- BiSb2Te3 (P-3m1): r2SCAN+D4 average volume per atom 33.6 A^3/atom
- ScIr7(1 1 1) slab (Fm-3m, No. 225): r2SCAN r²SCAN adsorption energy of H2O -1.00 eV, r²SCAN adsorption energy of NH3 -1.23 eV, adsorption energy of H2O relative to that of NH3 at the r²SCAN level 0.232 eV
- K3Au3Sb2 (R-3m, No. 166): r2SCAN formation energy per atom -0.55 eV/atom
- Ti3P-type Nb3Si (P42/n), pH: 7: a Pourbaix diagram (r2SCAN, with tabulated energies of ions and oxides) energy above the Pourbaix hull at pH = 7 and E = 0 V 2.79 eV/atom, mole fraction of constituent elements other than O and H leached or evolved as gas at 0 V, pH 7 25 %, volume ratio of oxygen-containing solid products to the parent phase at pH 7 and 0 V 1.9
- HgMnCl4 (R-3m, No. 166): r2SCAN+rVV10 rigidity modulus 9 GPa, E-modulus 24 GPa
- Ta3V6C6O (P-31m), no spin: r2SCAN formation energy per atom -0.75 eV/atom
- RuPt7 (Fm-3m, No. 225): r2SCAN bulk modulus B_0 260 GPa
- CdI2-type manganese iodide: optB86b-vdW density ρ 5.22 g/cm^3, formation energy ΔE_cp relative to the most competing phases -129 meV per atom; vs experiment: density 5.04 g/cm³ (hexagonal, 298 K)
- ZrS2 (zirconium disulfide) (P-3m1, No. 164): HSE06+D3 formation energy per atom -1.75 eV/atom; vs experiment: formation enthalpy -577.4 kJ/mol (hexagonal, 298 K)
- PdNb31N32(1 0 0) slab (Pm-3m, No. 221): r2SCAN surface energy per unit area 1.02 J m⁻²
- TaB (tantalum monoboride) (Cmcm, No. 63), (0 0 1) surface: r2SCAN surface energy per unit area 3.62 J m⁻²
- LiMg2GaTe4 (I-42m, No. 121): r2SCAN high-frequency dielectric constant ε_∞ (r2SCAN) 5.68
- Zn2NCl (Pna21): r2SCAN density ρ 4.44 g/cm^3, formation energy ΔE_cp relative to the most competing phases -109 meV per atom, cohesion energy 2.90 eV/atom
- Ag2CdSnSe3S (Cm, No. 8), point defect Ag(i): the study of a defect (r2SCAN+rVV10, against HSE06's band edges) defect formation energy at mid-gap under the most favorable growth conditions 0.67 eV, formation energy of the interstitial with the Fermi level at midgap, referenced to the pure element 0.58 eV
- FeAsS (iron arsenic sulfide) (P21/c, No. 14): r2SCAN+rVV10 rigidity modulus 133 GPa, E-modulus 312 GPa
- Na3BS3 (sodium orthothioborate) (C2/c, No. 15): r2SCAN+rVV10 average volume per atom 20.0 A^3/atom; vs experiment: volume 20.90 Å³/atom (diffraction)
- Ga2Te3 (gallium(III) telluride) (Cc, No. 9): an optimally tuned hybrid (PBE-based, with a spin-orbit correction) computed lowest direct band gap minus fundamental band gap from the optimally tuned hybrid 0.17 eV
- NdCrO3 (Pnma), (001) surface: r2SCAN surface energy per unit area 1.73 J m⁻²
- Hf3BeN(0 2 3) slab (Cmcm, No. 63): r2SCAN electron work function 4.15 eV
- V4Mo3Al (P4/mmm, No. 123), elements: metals: PBEsol minimum swap energy ΔE_swap over pairs of unlike atoms -0.63 eV
- BeSiAsP (Cc, No. 9): r2SCAN net spin moment 0.00 Bohr magnetons per atom
- chalcopyrite magnesium germanium phosphide(0 0 1) slab: r2SCAN surface energy per unit area 0.96 J m⁻²
- Sr4FeRh2O9 (P321), (10-10) surface: r2SCAN E_ads(CO) on a metal or metalloid ion -0.40 eV
- Y4CoGa12 (Im-3m, No. 229), point defect Si(i): r2SCAN partial atomic volume of a single added Si atom 22.4 Å^3, Si-induced change in net cell magnetic moment (one atom added) 0.00 μB
- SnGe2O6 (P-31m, No. 162): r2SCAN+rVV10 average volume per atom 10.0 A^3/atom
- Mg3N2 (Ia-3): HSE06 computed smallest direct gap 2.75 eV; vs experiment: band gap 2.8 eV (anti-bixbyite)
- Ti6N (P-31c, No. 163): r2SCAN rigidity modulus 59 GPa, E-modulus 156 GPa
- arsenopyrite-type OsAsS: QSGW minimum direct band gap (QSGW) 2.03 eV
- CaAg2Te2(0 1 2) slab (Pnma, No. 62): r2SCAN+rVV10 (remark: perhaps lowered by a distortion) surface energy per unit area 0.48 J m⁻²
- Cu2ZnSiTe4 (I-4, No. 82): r2SCAN+rVV10 bulk modulus B_0 60 GPa
- Zn15Hf16TiO48 (P1, No. 1): r2SCAN density ρ 8.21 g/cm^3, formation energy ΔE_cp relative to the most competing phases 94 meV per atom, cohesion energy 6.20 eV/atom
- ZrMoGe(2 1 0) slab (Pnma, No. 62): the study of adsorption in HSE06 (starting from r2SCAN's structures) energy of adsorption of CO from the Heyd–Scuseria–Ernzerhof (HSE06) functional -2.25 eV